Computed values

1. monoclinic Mo<sub>3</sub>TiN<sub>4</sub> (P2/m), +0.8% biaxial strain in the (001) plane: DFT (PBEsol) mean atomic volume 9.8 Å3/atom
2. TiC3O8 (Cmmm): r2SCAN meta-GGA mean atomic volume 8.9 Å3/atom
3. orthorhombic WVO<sub>5</sub> (Pmm2), +4.5% biaxial strain in the (001) plane: PET-OMat-S (machine-learned potential) mean atomic volume 14.5 Å3/atom
4. cubic ScK<sub>3</sub>I<sub>6</sub> (Fm-3m): SevenNet-0 (machine-learned potential) mean atomic volume 48.5 Å3/atom
5. ZnSiO3 (R32): DFT (PBEsol) mean atomic volume 8.9 Å3/atom [observed: ZnSiO3 (C2/c): volume = 11.05 Å³/atom (diffraction)]
6. Ga8As7P (P3m1), -0.8% biaxial strain in the (0001) plane: DFT-LDA mean atomic volume 21.5 Å3/atom
7. trigonal AlSrSiH (P3m1): PET-OMAD-S (machine-learned potential) mean atomic volume 18.4 Å3/atom
8. rhombohedral ZrAl<sub>2</sub>BaO<sub>6</sub> (R32): r2SCAN meta-GGA mean atomic volume 10.8 Å3/atom
9. trigonal Co<sub>9</sub>NbTa<sub>2</sub> (P-3m1), +1% biaxial strain in the (10-10) plane: DFT (PBE) mean atomic volume 12.1 Å3/atom
10. In2Ga3AsN4 (P1), +0.8% uniaxial strain along [001]: GFN1-xTB (tight binding) mean atomic volume 15.9 Å3/atom
11. La8Te (P-62m), +1.5% biaxial strain in the (11-20) plane: DFT (PBEsol) mean atomic volume 34.4 Å3/atom
12. tetragonal Sn<sub>2</sub>Ba<sub>2</sub>Se<sub>3</sub>S (I4/mmm), at 1 GPa: r2SCAN meta-GGA mean atomic volume 30.8 Å3/atom
13. trigonal Zn<sub>2</sub>MgO<sub>3</sub> (P3m1), -4.5% biaxial strain in the (10-10) plane: rigid-ion Morse (force field) mean atomic volume 11.3 Å3/atom
14. rhombohedral AlB<sub>2</sub>N<sub>3</sub> (R32): rVV10 mean atomic volume 10.5 Å3/atom
15. monoclinic ordered Ga<sub>0.875</sub>Al<sub>0.125</sub>As (Cm): GFN1-xTB (tight binding) mean atomic volume 23.8 Å3/atom
16. rorisite (CaFCl): DFT (PBEsol) mean atomic volume 16.7 Å3/atom [observed: volume = 17.23 Å³/atom (diffraction)]
17. monoclinic AlGa<sub>2</sub>ScO<sub>6</sub> (Cm): r2SCAN meta-GGA mean atomic volume 10.8 Å3/atom
18. HfZr3O8 (P-4m2): AM05 mean atomic volume 11.1 Å3/atom
19. monoclinic ordered NiGe<sub>0.25</sub>Si<sub>0.75</sub> (P2<sub>1</sub>), -4.5% biaxial strain in the (001) plane: GFN1-xTB (tight binding) (remark: doubtful: it relaxed to a cell whose proportions differ from the given one's by over 8%) mean atomic volume 13.5 Å3/atom
20. tetragonal ordered InP<sub>0.2</sub>As<sub>0.8</sub> (I-4), -3% uniaxial strain along [100]: PBE+D3(BJ) mean atomic volume 27.7 Å3/atom
21. cubic ordered Si<sub>0.5</sub>Ge<sub>0.5</sub> (Fm-3m): CHGNet 0.3.0 (machine-learned potential) mean atomic volume 17.5 Å3/atom
22. rhombohedral GaBAsSb (R3m): DFT (PBE) mean atomic volume 21.1 Å3/atom
23. tetragonal ordered Cs<sub>0.5</sub>Rb<sub>0.5</sub>F (P4/mmm): DFT (PBEsol) mean atomic volume 21.3 Å3/atom
24. rhombohedral SnPtY<sub>2</sub>O<sub>6</sub> (R-3): SevenNet-0 (machine-learned potential) mean atomic volume 14.1 Å3/atom
25. B2 MgTl (Pm-3m): r2SCAN meta-GGA mean atomic volume 23.8 Å3/atom [observed: volume = 23.88 Å³/atom (diffraction)]
26. trigonal MoTaS<sub>3</sub>Te (P3m1): PBE+D3(BJ) mean atomic volume 19.1 Å3/atom
27. double perovskite MnCoY<sub>2</sub>O<sub>6</sub>: PBE+U mean atomic volume 11.2 Å3/atom
28. orthorhombic Ti<sub>3</sub>HfC<sub>2</sub>N<sub>2</sub> (Pmm2), +3% uniaxial strain along [010]: DFT (PBEsol) mean atomic volume 10.4 Å3/atom
29. hexagonal Ag<sub>3</sub>Ca<sub>3</sub>AsP<sub>2</sub> (P-62c): PET-OMat-S (machine-learned potential) mean atomic volume 20.8 Å3/atom
30. orthorhombic Ta<sub>3</sub>CN<sub>2</sub> (Pmm2), -1.6% uniaxial strain along [100]: DFT (PBEsol) mean atomic volume 11.4 Å3/atom
31. monoclinic GeSi<sub>2</sub>N<sub>4</sub> (Pm), -0.75% biaxial strain in the (100) plane: DFT (PBE) mean atomic volume 11.2 Å3/atom
32. tetragonal LaLiSb<sub>2</sub>O<sub>7</sub> (I-4m2), -4.5% biaxial strain in the (001) plane: PET-OMat-S+D3(BJ) (machine-learned potential) mean atomic volume 13.4 Å3/atom